At the DFT (LDA) level, Ta3Pd (Cmmm, #65) shows a B0 of 227 GPa.
According to WC, CsBrF2 (Pnnm, #58) (+1.5% (010) biaxial strain) has a strain energy Es of 0.872 meV/atom and a direction-averaged in-plane stress σip (positive for tension) of 0.341 GPa.
According to DFT (r2SCAN), MgNa2SiSe4 (I-42m, #121) has a V/N of 27.4 A^3/atom.
According to hybrid DFT (HSE06), Cd2La2Sb2N (I4/mmm, #139) has a theoretical band gap of 0.00 eV.
At the evGW0@r²SCAN level, ordered Cd0.25Mg0.75Te (Pmm2, #25) shows a theoretical band gap of 3.32 eV. When Cd0.25Mg0.75Te (alloy, F-43m) is measured, the band gap is 2.8 eV (film).
According to mBJ, BaSrZnSeO6 (F-43m, #216) has a hole effective mass (harmonic mean over directions) of 1.533 m0.
According to mBEEF, ordered GaP0.8Sb0.2 (Imm2, #44) (+1% (100) biaxial strain) has a direction-averaged in-plane stress σip (positive for tension) of 1.583 GPa.
At the DFT (r2SCAN) level, CaZnO2 (Cmcm, #63) shows a V/N of 12.4 A^3/atom.